Simulation summary

PET-MAD-S 1.6 (machine-learned potential) predicts that WMoGeSi3 (Pm) has an average volume per atom of 14 Å3/atom.

HSE06 gives a (010) slab of Al5P2As2Sb (Imm2, no. 44) (thickness t = 4.0 Å) a calculated energy band gap of 2.1 eV.

PBE predicts that MoC (P63/mmc, no. 194) has an average volume per atom of 10 Å3/atom.

PET-OMat-S (machine-learned potential) predicts that In5AlGa2Te8 (C2, no. 5) has an average volume per atom of 32 Å3/atom.

LDA gives the P_Se defect (site 1 of 2) in W2SSe2Te (P3m1, no. 156) (1 out of 8) a calculated occupied-unoccupied gap of 0.000 eV.

PBE+D3(BJ) gives a (10-10) slab of hexagonal ZnTe (P63mc, no. 186) (thickness t = 14.8 Å) an IP of 5.1 eV. As measured, ZnTe (F-43m) has an ionisation energy of 5.79 eV.

RPBE predicts that Mg2Zn3Cd3O8 (Pm) (remark: doubtful: it includes the strain energy of another functional's geometry) has a formation enthalpy of -1.4 eV per atom.

HSE03 gives SnGe2O6 (C2/c, no. 15) a calculated energy band gap of 3.9 eV.

r²SCAN gives the In_Ge defect in antifluorite Mg2Ge (1 out of 16) an energy of substitution of 1.3 eV.

r²SCAN predicts that the (110) surface of zinc-blende AlAs (F-43m) (8.1 Å film) has an IP of 5.7 eV. As measured, AlAs (F-43m) has an ionisation energy of 6 eV.

PBEsol predicts that CsW2O6 (Fd-3m) has a lattice parameter a of 10.35 angstrom, a density ρ of 7.154 g/cm^3, a mean distance to the closest neighbouring atom of 2.079 angstrom and an average bond length from Cs to its 6 closest atoms of 3.261 angstrom. As measured, CsW2O6 (Fd-3m) has a = 10.321 Å (single crystal, 250 K, synchrotron single-crystal X-ray diffraction).

PBEsol gives Ti2Sn (P63/mmc, no. 194) an average volume per atom of 18 Å3/atom. When Ti2Sn (P63/mmc) is measured, the volume is 17.81 Å³/atom (diffraction).

PBEsol+D3 predicts that the neutral H_i defect in CdAs2 (I4122, no. 98) (24-atom supercell, As-rich conditions) (remark: doubtful: it includes the strain energy of another functional's geometry) has an energy of formation of 0.7 eV.

r²SCAN predicts that the Cl_Se defect in WMoSeTe3 (P3m1, no. 156) (1 out of 4) has a calculated maximum gap around the Fermi energy of 0.509 eV and a calculated occupied-unoccupied gap of 0.000 eV.

MEAM (force field) gives FeCoNi (C2/m) a min. optical phonon freq. at Γ (imag. as negative) of 117.7 cm^-1.

PBEsol gives a (110) slab of c-BN (thickness t = 6.4 Å) a mean distance to the closest neighbouring atom of 1.506 angstrom, a film thickness measured between the outermost atomic centers of 5.105 angstrom and a min. internuclear distance of 1.454 angstrom.